DFT results

Compound & Symmetry & Case & Theory & Result & expt. \\
\hline
WSeTe & - & 2D sheet & PBEsol & ionization potential (IP) 4.83 eV & - \\
Ba$_2$FeTaO$_6$ & P4/mmm, no. 123 & spins ferromagnetic & PBE & DOS near E$_F$ (about ±0.4 eV) 0.188 states/eV per atom; spin polarization near E$_F$ -48.42 %; highest spin moment of any atom 3.576 Bohr magnetons & - \\
La3FeAl2O9 & P4/mmm & +0.8% biaxial strain in the (001) plane & PET-OMat-S (machine-learned potential) & E$_{strain}$ 1.335 meV per atom; direction-averaged in-plane stress σ$_{ip}$ (positive for tension) 2.286 GPa & - \\
double perovskite Ba$_2$YNbO$_6$ & - & -0.5% biaxial strain in the (111) plane & r²SCAN & average volume per atom 15.0 Å3/atom & unstrained Ba2YNbO6 (Fm-3m): volume 14.99 Å³/atom (diffraction) \\